Simulation summary

At the CHGNet 0.3.0 (machine-learned potential) level, SrB6 (space group Pm-3m) shows a lowest optical phonon at the zone centre (negative if imaginary) of 145.3 cm⁻¹.

According to PBE, VC (space group P63/mmc) (started as wurtzite) has a volume of 10.6 Å³ per atom. In the lab, VC (Fm-3m) shows a volume of 9.14 Å³/atom (diffraction).

According to SevenNet-l3i5 (machine-learned potential), AsB7N6 (space group I-4m2, no. 119) (remark: doubtful: it relaxed to a cell whose proportions differ from the given one's by over 8%) has a shear modulus (Hill average) of 148.2 GPa, a Young's modulus (Hill average) of 380.9 GPa, an elastic constant C11 of 610.9 GPa, an elastic constant C12 of 120.1 GPa, an elastic constant C13 of 208.2 GPa and an elastic constant C33 of 395.3 GPa.

At the rev-vdW-DF2 level, Ga2Ge2S3Se2 (space group P3m1, no. 156) (using the Sc2Ge2Se2S3 cell parameters) shows a theoretical band gap of 0.00 eV.

At the PBE level, LiGaSTe (space group P3m1) shows a density of states within about 0.2 eV of the Fermi level of 0.243 states/eV per atom and a mean Fermi velocity of 4.775 10⁵ m/s.

At the PBEsol level, titanium niobium aluminum carbide (Ti3Nb3Al2C4) (space group P3m1, no. 156) shows a volume of 12.8 Å³ per atom.

At the PBE+U level, intermetallic EuAu3Al7 (space group R-3c, no. 167) shows a volume of 18.7 Å³ per atom.

At the r2SCAN level, an ultrathin sheet of STeTi (ε = +3% along the shortest lattice translation, zero transverse strain) shows a mean distance to the nearest neighbour of 2.534 Å, a height between the outermost atoms of 3.016 Å, a shortest distance from S to its first shell of neighbours of 2.403 Å and a longest distance from S to its first shell of neighbours of 2.423 Å.

According to r2SCAN+rVV10, 1T-PtSe2 (remark: doubtful: it includes the strain energy of another functional's geometry) has a formation energy of -0.44 eV per atom.

At the PBEsol level, barium nickel arsenide (BaNi2As2) (space group C2/m, no. 12) shows a density of states within about 0.2 eV of the Fermi level of 0.696 states/eV per atom.

At the rSCAN level, GeSb2SnTe5 (space group R3m, no. 160) (remark: doubtful: it includes the strain energy of another functional's geometry) shows a formation energy of -0.12 eV per atom.

At the LDA level, ordered AlP0.75As0.25 (space group I-42m, no. 121) (+1% biaxial strain parallel to (001)) shows a volume of 20.8 Å³ per atom.

At the PBEsol+D3(BJ) level, barium lanthanum bismuth iodide (BaLaBiI8) (space group C2, no. 5) (remark: doubtful) shows a hole mass (harmonic mean over directions) of 0.816 m_e.

At the PET-MAD-S 1.6 (machine-learned potential) level, ordered PbSi1.5Ge2.5 (space group R3m, no. 160) shows a formation energy of 0.19 eV per atom.

At the LDA level, gold phosphide (Au2P3) (space group C2/m, no. 12) (at a pressure of 4.5 GPa) shows a volume of 17.4 Å³ per atom. As measured, Au2P3 (C2/m) at ambient pressure has a volume of 18.77 Å³/atom (diffraction).

At the MACE-MPA-0 (machine-learned potential) level, Ni (space group Fm-3m) (+2.25% shear strain between [110] and [001]) shows an energy relative to the unstrained cell of 2.345 meV/atom and a shear stress of 3.055 GPa.

According to PBEsol, yttrium indium zirconium nitride (YInZr2N4) (space group Cmmm, no. 65) has a density of 7.321 g/cm³, a mean distance to the nearest neighbour of 2.302 Å, a lattice constant a of 6.506 Å, a lattice constant b of 9.396 Å, a lattice constant c of 3.282 Å and a mean distance from the Y site to its 6 nearest neighbours of 2.347 Å.

At the PBE level, intermetallic AuZn3 (space group Pm-3m, no. 221) (using the AuCu3 cell parameters) shows a mean distance to the nearest neighbour of 2.674 Å and a mean distance from the Zn site to its 12 nearest neighbours of 2.674 Å.

According to HSE06, an ultrathin sheet of ordered Ti0.5Zr0.5Se2 (remark: doubtful: the step to a band edge, which was taken from another method's bands, may not hold here) has a theoretical band gap of 0.31 eV.

According to LDA, MoSSe (space group P3m1, no. 156) has a theoretical smallest direct gap of 1.183 eV.

At the HSE06@PBE level, cesium strontium fluoride (CsSrF3) (space group Pm-3m, no. 221) (using the CsHgF3 cell parameters) shows a theoretical band gap of 8.67 eV.

According to PBEsol, intermetallic AuCuSn2 (space group P-3m1, no. 164) (under uniaxial strain of -3% in the [0001] direction) has a density of states within about 0.2 eV of the Fermi level of 0.315 states/eV per atom, a mean Fermi velocity of 11.54 10⁵ m/s and a uniaxial stress, positive in tension of -5.126 GPa.

According to LDA, barium calcium titanium oxide (BaCaTi2O6) (space group Amm2, no. 38) (-1% biaxial strain parallel to (001)) has a hole mass (harmonic mean over directions) of 1.285 m_e.

According to GFN1-xTB (tight binding), zincblende GaN (space group F-43m, no. 216) has a transverse speed of sound in a polycrystal of 3.179 km/s and an elastic Debye temperature of 448.7 K. When GaN (P63mc) is measured, the transverse speed of sound is 4.444 km/s (single crystal, average of measured single-crystal elastic constants) and the Debye temperature is 600 K (298 K).